Simulation summary

lithium silver copper selenide (LiAgCu2Se2) (space group P4/nmm) / GGA-PBEsol / enthalpy of formation: -0.35 eV/atom
Li-Rh compound Li7Rh (space group P-6m2) / r²SCAN / density: 1.98 g cm⁻³ / energy relative to competing phases: 44 meV atom⁻¹ / cohesive energy (E_coh): 2.06 eV/atom / total DOS at the Fermi energy: 0.32 per eV per atom
Bi2O2Te (space group I4/mmm) / a Pourbaix diagram (r2SCAN+rVV10, with tabulated energies of ions and oxides) / peak proportion of atoms other than oxygen and hydrogen passing into solution or the gas phase in the −0.7 to 0.7 V window at pH 7: 33 % / Pilling–Bedworth ratio for the O-containing solids formed at the material's least stable point from −0.7 to 0.7 V at pH 7: 0.0 / maximum aqueous decomposition free energy ΔG_pbx between −0.7 and 0.7 V at pH 7: 1.01 eV/atom
rubidium gold selenide (RbAu3Se2) (space group P-3m1) / r2SCAN+rVV10 / bulk modulus K: 21 GPa
aluminum iridium sulfide (AlIrS3) (space group R3c) / r2SCAN+rVV10 / enthalpy of formation: -0.85 eV/atom
cesium manganese iron antimonide (Cs3Mn4Fe2Sb6) (space group C2/m) / r²SCAN / enthalpy of formation: -0.34 eV/atom
CuHBr2F (space group Pnma), bands: r2scan / constrained RPA (on r2SCAN's bands without spin) / on-site Coulomb repulsion U in the frontier d bands from constrained RPA: 2.1 eV / frontier d-band interaction-to-bandwidth ratio U/W (cRPA): 1.32 / ratio of the intersite electron-transfer energy cost to the hopping-induced orbital broadening: 1.48
magnesium nickel iridium oxide (Mg2NiIrO6) (space group R3) / r2SCAN+U (remark: the magnetic order is undecided) / magnetization M: 0.00 μ_B/atom